Calculated properties

TiO2(B) (space group C2/m, #12), (100) face, 11.8 Å slab
functional: LDA+U
remark: doubtful: it includes the strain energy of another functional's geometry
surface energy σ: 1.1 J m⁻²
lab value: TiO2 (rutile, P42/mnm): mean surface energy 2.2 J/m² (calorimetry)

trigonal Te (space group P3121), (0001) surface, 11.9 Å film
functional: DFT-HSE06
calculated energy band gap: 0.4 eV
lab value: bulk Te (P3221): band gap 0.33 eV

InGaAl6P6As2 (space group Cm)
functional: DFT-PBEsol
density ρ: 3.281 g/cm³
⟨d_NN⟩: 2.384 Å
lattice parameter a: 25.80 Å
lattice parameter b: 3.936 Å
cell parameter along the c axis: 6.825 Å
interaxial angle β in the conventional cell: 95.10 degrees

NaLiAg2Cl4 (space group Pmm2, #25)
functional: DFT-r2SCAN
remark: doubtful: it includes the strain energy of another functional's geometry
energy of mixing ΔE_mix (reference states: NaAgCl2 and LiAgCl2, both in space group Pmmn): 8.445 meV atom⁻¹